Calculated properties

| Crystal | Symmetry | Case | Functional | Remark | Result | measured |
|---|---|---|---|---|---|---|
| TaW2CuAl7 | Cm | - | DFT (PBEsol) | - | formation energy -0.1 eV per atom | - |
| BiPd | Cmc21 | +1.5% uniaxial strain along [100] | DFT (PBE) | - | average volume per atom 22 Å3/atom | unstrained BiPd (Cmc21): volume 20.90 Å³/atom (diffraction) |
| Ag2Sb2S3Te3 | Cm, monoclinic | - | MACE-MPA-0 (machine-learned potential) | doubtful: it relaxed to a cell whose proportions differ from the given one's by over 8% | average volume per atom 31 Å3/atom | - |
| Nb2Mo2CP3 | P3m1, trigonal | - | PET-MAD-S 1.6 (machine-learned potential) | without LO-TO splitting | maximum zone-center phonon frequency (no LO-TO splitting) 514 1/cm | - |